Calculated properties

## BiO2 (Fm-3m)
r2SCAN results
volume per atom: 14 Å³/atom
experiment: BiO2 (P21/m): volume = 23.80 Å³/atom (298 K, diffraction)